{"formula": "In2Ga3P5", "sg": "R3m, no. 160", "xc": "r²SCAN", "volume [Å³ per atom]": 22.4}
{"formula": "PdV2S4Se2", "case": "two-dimensional structure, on the lattice of PdTa2S4Se2", "xc": "GGA-PBE", "density of states within about 0.2 eV of the Fermi level [states/eV per atom]": 0.239}
{"formula": "GeSc2Te4", "sg": "I-4m2, no. 119", "xc": "GGA-PBEsol", "volume [Å³ per atom]": 27.9}
{"formula": "WSiC2", "sg": "P-4m2, no. 115", "xc": "SCAN", "volume [Å³ per atom]": 11.7}
{"formula": "MnSe", "sg": "P63/mmc, no. 194", "xc": "GGA-PBEsol", "remark": "doubtful", "lattice constant c [Å]": 6.035, "observed": "a = 3.87, c = 6.3 Å (NiAs type, powder, 4.2 K, neutron diffraction)"}
{"formula": "CsSnClI2", "sg": "Pmmm, no. 47", "case": "-1% uniaxial strain along [010]", "xc": "PBE+D3(BJ)", "hole mass (harmonic mean over directions) [m_e]": 0.341, "energy relative to the unstrained cell [meV/atom]": 0.741, "uniaxial stress, positive in tension [GPa]": -0.583}
{"formula": "InNa3O2", "sg": "Pmmm, no. 47", "xc": "GGA-PBE", "energy of formation [eV per atom]": -0.92}
{"formula": "Sr2HfPbO6", "sg": "C2/m, no. 12", "xc": "GGA-PBE", "volume [Å³ per atom]": 14.6}
{"formula": "Ti2TaC2Si", "sg": "P63mc, no. 186", "case": "+2.25% biaxial strain in the (0001) plane", "xc": "GGA-PBE", "remark": "doubtful", "energy relative to the unstrained cell [meV/atom]": 11.82}
{"formula": "In4Se3S", "sg": "P3m1", "case": "+2.4% biaxial strain in the (0001) plane", "xc": "PBE0@PBE", "remark": "doubtful: the gap is so narrow that the bands may be crossed or inverted", "calculated smallest direct gap [eV]": 0.109}
{"formula": "SiGe3", "sg": "P-4m2, no. 115", "xc": "GFN1-xTB (tight binding)", "volume [Å³ per atom]": 23.7}
{"formula": "Nb2TiPdSi4", "sg": "Pm, no. 6", "xc": "rev-vdW-DF2", "energy of formation [eV per atom]": -0.46}
{"formula": "Ni3C", "sg": "R-3c, no. 167", "xc": "SevenNet-0 (machine-learned potential)", "volume [Å³ per atom]": 9.8}
{"formula": "RhCu", "sg": "Cmmm, no. 65", "xc": "GGA-PBE", "volume [Å³ per atom]": 13.5}
{"formula": "SnSi3O8", "sg": "Immm, no. 71", "xc": "GGA-PBEsol", "calculated smallest direct gap [eV]": 3.560}
{"formula": "Cr2MnPt3Ni2", "sg": "Cmmm, no. 65", "xc": "GGA-PBEsol", "remark": "not the ground state", "volume [Å³ per atom]": 13.0}
{"formula": "ZrNiSi2", "sg": "Pmn21, no. 31", "case": "+1% biaxial strain in the (001) plane", "xc": "MACE-MPA-0 (machine-learned potential)", "energy relative to the unstrained cell [meV/atom]": 2.262, "mean in-plane stress, positive in tension [GPa]": 2.529}
{"formula": "ScGaN2", "sg": "R-3m, no. 166", "case": "+1.5% uniaxial strain along [11-20]", "xc": "LDA", "calculated smallest direct gap [eV]": 2.787}
{"formula": "high quartz (SiO2)", "case": "-1% biaxial strain in the (0001) plane", "xc": "non-SCC DFTB (tight binding)", "volume [Å³ per atom]": 12.9, "observed": "unstrained SiO2 (P6222): volume 13.23 Å³/atom (diffraction)"}
{"formula": "Bi2WO6", "sg": "Cmce, no. 64", "case": "-1% uniaxial strain along [001]", "xc": "GGA-PBE", "remark": "doubtful", "mean electron mass [electron masses]": 0.34}
{"formula": "La2Cr2O7", "sg": "Cc, no. 9", "xc": "r²SCAN", "calculated gap between filled and empty bands at the mesh's k-points, which can be wider than the band gap (0 if under 0.1 eV) [eV]": 0.00}
{"formula": "NaTiNb2O6", "sg": "P4/mmm, no. 123", "xc": "GGA-PBEsol", "largest spin moment on one atom [μB]": 1.991}
{"formula": "Pd3Fe", "sg": "Pmmn, no. 59", "xc": "MEAM (force field)", "bulk modulus [GPa]": 171, "observed": "Pd3Fe (atomically ordered cubic (Cu3Au type), Pm-3m): bulk modulus 183 GPa (high-pressure powder neutron diffraction)"}
{"formula": "RuNiGe2", "sg": "P4/mmm", "xc": "r²SCAN", "energy of formation [eV per atom]": -0.06}